{"formula": "LaYAl2", "sg": "P4/mmm", "xc": "r2SCAN+SOC", "N(E) within ~0.2 eV of EF [states/eV per atom]": 0.407}
{"formula": "RbLiHgF6", "sg": "P312, trigonal", "case": "on the lattice of KLiHgF6", "xc": "AM05", "N(E) within ~0.2 eV of EF [states/eV per atom]": 1.064}
{"formula": "BaSrZnN2", "sg": "I4mm, tetragonal", "xc": "r2SCAN", "lattice parameter along the a axis [Å]": 4.029, "c [Å]": 12.88, "density [g/cm3]": 5.056, "mean nearest-neighbor separation [Å]": 2.132}
{"formula": "Mn2FeCoAl8", "sg": "I4/mmm, tetragonal", "xc": "r2SCAN+SOC", "net magnetization [μB per atom]": 0.4}
{"formula": "1T-silicon ditelluride", "case": "-2% uniaxial strain along [11-20]", "xc": "r2SCAN", "N(E) within ~0.2 eV of EF [states/eV per atom]": 0.384, "avg. Fermi velocity vF [10⁵ m/s]": 5.329}
{"formula": "Na2CsNbO4", "sg": "I-42m, tetragonal", "case": "-2% biaxial strain in the (001) plane", "xc": "r2SCAN+D3(BJ)", "static relative permittivity": 6}
{"formula": "titanium (Ti)", "sg": "Ibam, orthorhombic", "xc": "PBEsol", "cell volume per atom [Å³ per atom]": 17, "experiment": "Ti (P63/mmc): volume 17.66 Å³/atom (diffraction)"}
{"formula": "Li3Lu3ZnAg2", "sg": "P-6, hexagonal", "xc": "vdW-DF-cx", "remark": "doubtful: it includes the strain energy of another functional's geometry", "ΔHf [eV per atom]": -0.1}
{"formula": "YCr2SiP", "sg": "I4mm, tetragonal", "xc": "r2SCAN", "remark": "not the ground state", "lowest q = 0 optical phonon frequency ν_opt (minus sign if imaginary) [cm-1]": 155.4}
{"formula": "CuAu-ordered copper aluminium diselenide", "sg": "P-4m2, tetragonal", "case": "-0.8% uniaxial strain along [110]", "xc": "vdW-DF-cx", "remark": "without LO-TO splitting", "ω_max(Γ) [cm-1]": 374}
{"formula": "SrPbCl4", "sg": "P4/mmm, tetragonal", "xc": "DD-r2SCANH", "computed band gap [eV]": 5.5}
{"formula": "distrontium copper trioxide (Sr2CuO3)", "sg": "Immm, orthorhombic", "case": "+1.2% biaxial strain in the (001) plane", "xc": "HSE12", "N(E) within ~0.2 eV of EF [states/eV per atom]": 0.079, "elastic strain energy [meV per atom]": 2.248, "mean in-plane stress (negative in compression) [GPa]": 2.053}
{"formula": "BaZn2SiSn", "sg": "I4mm, tetragonal", "xc": "optPBE-vdW", "N(E) within ~0.2 eV of EF [states/eV per atom]": 0.257}
{"formula": "BaSrAuP", "sg": "F-43m, cubic", "xc": "LDA", "K0 [GPa]": 52}
{"formula": "lanthanum lutetium oxide (LaLuO3)", "sg": "P-6m2, hexagonal", "xc": "SOGGA", "lowest q = 0 optical phonon frequency ν_opt (minus sign if imaginary) [cm-1]": 84.78, "mean electronic dielectric constant ε∞": 3.764, "directionally averaged long-wavelength refractive index": 1.940, "birefringence (ne − no)": 0.281}
{"formula": "La2PbSnO6", "sg": "R-3, rhombohedral", "xc": "PBEsol", "birefringence (ne − no)": -0.193}
{"formula": "V4CP2N", "sg": "P-3m1, trigonal", "xc": "PET-OMat-S (machine-learned potential)", "ΔHf [eV per atom]": -0.8}
{"formula": "Ta4N3", "sg": "I4/mmm, tetragonal", "case": "+2.4% uniaxial strain along [001]", "xc": "r2SCAN", "N(E) within ~0.2 eV of EF [states/eV per atom]": 0.269, "elastic strain energy [meV per atom]": 10.80, "longitudinal stress in uniaxial tension (+) or compression (−) [GPa]": 11.68}
{"formula": "YAgGe2S4", "sg": "P2/m, monoclinic", "xc": "LDA", "isotropic shear modulus μ (Hill approximation) [GPa]": 37.81, "Hill-averaged Young's modulus [GPa]": 98.15, "isotropic Poisson ratio (VRH)": 0.298, "polycrystalline longitudinal elastic wave velocity vl [km s⁻¹]": 5.103, "transverse sound velocity vt of the polycrystalline aggregate [km s⁻¹]": 2.737, "Debye temperature derived from elastic moduli [K]": 339.0}
{"formula": "Mo6B3C", "sg": "Amm2, orthorhombic", "xc": "r2SCAN", "remark": "without LO-TO splitting", "ω_max(Γ) [cm-1]": 582}
{"formula": "AuMgBi", "sg": "P3m1", "xc": "PET-OMat-S (machine-learned potential)", "remark": "without LO-TO splitting", "ω_max(Γ) [cm-1]": 216}
{"formula": "FeSi2", "sg": "Fmmm", "xc": "PBEsol+SOC", "N(E) within ~0.4 eV of EF [states/eV per atom]": 0.455, "highest spin magnetic moment among all atomic sites [μB]": 0.999, "max. abs. orbital moment on a single atom [μB]": 0.013}
{"formula": "K2NaTa3O9", "sg": "P-3m1, trigonal", "xc": "optB86b-vdW", "remark": "doubtful: it includes the strain energy of another functional's geometry", "ΔHf [eV per atom]": -2.9}
{"formula": "tetradymite-type Bi2Te2Se", "sg": "R-3m, rhombohedral", "case": "+3.6% shear strain between [11-20] and [1-100]", "xc": "GW (G0W0@r2SCAN)", "computed band gap [eV]": 0.6, "experiment": "unstrained Bi2Te2Se (kawazulite, rhombohedral tetradymite-type, R-3m): band gap 0.3 eV (single crystal, 295 K, infrared reflectance with Kramers-Kronig analysis)"}
{"formula": "Co2NiGe2", "sg": "R3m", "case": "-1.6% uniaxial strain along [11-20]", "xc": "SevenNet-l3i5 (machine-learned potential)", "remark": "without LO-TO splitting", "ω_max(Γ) [cm-1]": 269}
{"formula": "Cu2HgPbTe4", "sg": "I-42m, tetragonal", "xc": "PBEsol", "K0 [GPa]": 49}
{"formula": "TaNi4", "sg": "I4/m, tetragonal", "xc": "r2SCAN-L", "ΔHf [eV per atom]": -0.2}
{"formula": "Al2SnI6", "sg": "R3, rhombohedral", "xc": "PBEsol+D3(BJ)", "mh* (harmonic average over directions) [m_0]": 1.057, "isotropic shear modulus μ (Hill approximation) [GPa]": 9.05, "Hill-averaged Young's modulus [GPa]": 23.76, "C11 [GPa]": 39.03, "C12 [GPa]": 13.32, "C13 [GPa]": 13.61}
{"formula": "HSbS2", "sg": "C2/m", "xc": "rVV10", "remark": "without LO-TO splitting", "ω_max(Γ) [cm-1]": 2495}
{"formula": "Co2RhNi3Sc6", "sg": "Immm", "xc": "PBEsol", "cell volume per atom [Å³ per atom]": 15}
{"formula": "Mg2Al3InSe8", "sg": "R-3m, rhombohedral", "xc": "r2SCAN", "electron effective mass m* [m_0]": 0.30}
{"formula": "Al3P2As", "sg": "Imm2, orthorhombic", "xc": "LDA", "remark": "doubtful", "electron effective mass m* [m_0]": 0.31}